First-principles data

Crystal & Space group & System & Functional & Remark & Result & measured \\
\hline
Na6GeSO8 & I41/amd & - & MACE-MPA-0 (machine-learned potential) & without LO-TO splitting & top optical phonon 1058 cm⁻¹ & - \\
triclinic C4H10Br2CuN10 & #2 & - & HSE06+D3(BJ) & - & volume 10.8 Å³ per atom & volume = 11.06 Å³/atom (295 K, diffraction) \\
rhombohedral Ba2BiSbO6 & - & - & G0W0+BSE & - & reflectance at 589 nm 15.63 %; refractive index at 589 nm 2.308 & - \\
η-AuSn4 & Ccce & - & MS-PBEl & doubtful: the k-mesh, or the interpolation on it, may be too coarse & density of states within about 0.2 eV of the Fermi level 0.418 states/eV per atom & - \\
triclinic Mg2Pb2SbPAs2 & #1 & - & DFT (r2SCAN) & - & lattice constant a 6.201 Å; lattice constant b 6.232 Å; lattice constant c 12.44 Å; density 5.290 g/cm³; mean distance to the nearest neighbour 2.635 Å & - \\
Mg3S2Te & Immm & - & TPSS & - & hole mass (harmonic mean over directions) 0.417 m_e & - \\
monoclinic Te3Se4 & #12 & at a pressure of 1.5 GPa & r2SCAN+D3(BJ) & - & longest distance from Se to its first shell of neighbours 2.870 Å; change in volume -5.044 % & - \\
Ag2HgSiSe2Te2 & Pm & -2.4% uniaxial strain along [001] & hybrid DFT (HSE06) & - & calculated band gap 0.57 eV & - \\
monoclinic Al8PAs3Sb4 & #5 & - & MACE-MPA-0 (machine-learned potential) & - & shear modulus (Hill average) 30.39 GPa; Young's modulus (Hill average) 78.61 GPa; Poisson's ratio (Hill average) 0.293; Vickers hardness (empirical estimate) 4.590 GPa; longitudinal speed of sound in a polycrystal 5.194 km/s; transverse speed of sound in a polycrystal 2.809 km/s & - \\
monoclinic Cs2CaZn2S4 & #12 & - & DFT (PBEsol) & - & hole mass (harmonic mean over directions) 0.759 m_e & - \\
hexagonal xenon & #194 & - & HSE06+D3 & doubtful: two programs disagree under rVV10 & volume 71.8 Å³ per atom & - \\
hexagonal zirconium disulfide & #186 & - & r2SCAN+rVV10 & - & volume 23.1 Å³ per atom & - \\
LaTlS2 & R-3m & on the lattice of LaTlSe2 & DFT (PBEsol) & - & mean electron mass 0.92 electron masses & - \\
orthorhombic CrPt & #51 & (001) in-plane biaxial strain of -3% & WC & - & net moment 0.00 μB per atom & - \\
tetragonal YSc2SnC & #123 & - & MACE-MPA-0 (machine-learned potential) & - & elastic constant C44 62.42 GPa; Poisson's ratio (Hill average) 0.200; longitudinal speed of sound in a polycrystal 5.984 km/s; transverse speed of sound in a polycrystal 3.663 km/s; elastic Debye temperature 441.8 K & - \\
trigonal ordered Zr0.5Ti0.5C & #164 & - & DFT (r2SCAN) & - & volume 11.6 Å³ per atom & - \\
rhombohedral HgSbP & #160 & - & DFT (LDA) & - & volume 23.7 Å³ per atom & - \\
orthorhombic Ta5Rh & #65 & ε_[100] = +3%, uniaxial & BEEF-vdW & - & volume 17.7 Å³ per atom & - \\
tetragonal vanadium digermanide & #139 & - & RPA@r2SCAN & - & energy of formation -0.12 eV per atom & - \\
orthorhombic In4AlP3As2 & #44 & - & DFT (r2SCAN) & - & hole mass (harmonic mean over directions) 0.344 m_e; shear modulus (Hill average) 35.08 GPa; Young's modulus (Hill average) 89.73 GPa; Poisson's ratio (Hill average) 0.279; Vickers hardness (empirical estimate) 5.297 GPa & - \\
LiAs3O8 & C2/m & +3% biaxial strain in the (001) plane & DFT (r2SCAN) & doubtful & hole mass (harmonic mean over directions) 2.592 m_e & - \\
hexagonal CsErS2 & #194 & - & PET-OMat-S (machine-learned potential) & not the ground state & lowest optical phonon at the zone centre (negative if imaginary) 32.95 cm⁻¹ & - \\
monoclinic SmAg2Zn & #15 & - & PET-OMat-S (machine-learned potential) & - & lowest optical phonon at the zone centre (negative if imaginary) 35.28 cm⁻¹ & - \\
CoPtPdCu & P4mm & spins up-up-down & DFT (r2SCAN) & - & net moment 0.24 μB per atom & - \\
R-niobium pentoxide & #12 & - & B3LYP & - & calculated band gap 4.12 eV & Nb2O5 (phase not stated): band gap = 3.4 eV (approximate) \\
rhombohedral Sc4NiAu2Ga & #166 & - & DFT (r2SCAN) & - & volume 18.4 Å³ per atom & - \\
orthorhombic ordered Rb0.5Na2.5As & #71 & (010) in-plane biaxial strain of -1% & hybrid DFT (HSE06) & - & volume 31.5 Å³ per atom & - \\
rhombohedral RuInF6 & #166 & - & hybrid DFT (HSE06) & not the ground state & energy of formation -1.91 eV per atom & - \\
tetragonal ScTiMn4 & #123 & - & DFT (LDA) & - & net moment 0.00 μB per atom & - \\
cubic carbon disulfide & #205 & (001) in-plane biaxial strain of +0.8% & rev-vdW-DF2 & - & volume 26.2 Å³ per atom & - \\
tetragonal VRhAu & #107 & - & vdW-DF-cx & doubtful: it includes the strain energy of another functional's geometry & energy of formation -0.18 eV per atom & - \\
ZrSn2Se6 & P-3m1 & - & rev-vdW-DF2 & - & calculated smallest direct gap 0.743 eV & - \\